DFT results

crystal, space group, method, result, experimental value
rhombohedral KRhO2, #166, r2SCAN+rVV10, volume per atom 12.4 Å³ per atom, -
monoclinic LiCrF4, #5, r2SCAN+U, formation energy from the elements -3.09 eV/atom, -
KOs2O5F, I41md, r2SCAN+rVV10, formation energy from the elements -1.48 eV/atom, -
orthorhombic GdCoSi2, #63, GGA-PBE, highest magnetic moment on any atom 6.96 Bohr magnetons; magnetic polarization J 0.00 T; absolute value of the spin polarization at EF 0.0 %; energy gain of the FM state over the most stable alternative spin configuration -5 meV per magnetic atom, -
Cu2BeSiSe4, Pmn21, r²SCAN, volume per atom 19.7 Å³ per atom, -
trigonal NaNb2Se3S, #156, r2SCAN+rVV10, volume per atom 21.1 Å³ per atom, -
CrV2AsSe2, Cmcm, r²SCAN, formation energy from the elements -0.80 eV/atom, -
Li2MnF6, P42/mnm, GGA-PBE, volume per atom 10.8 Å³ per atom, Li2MnF6 (P-3m1): volume 10.44 Å³/atom (diffraction)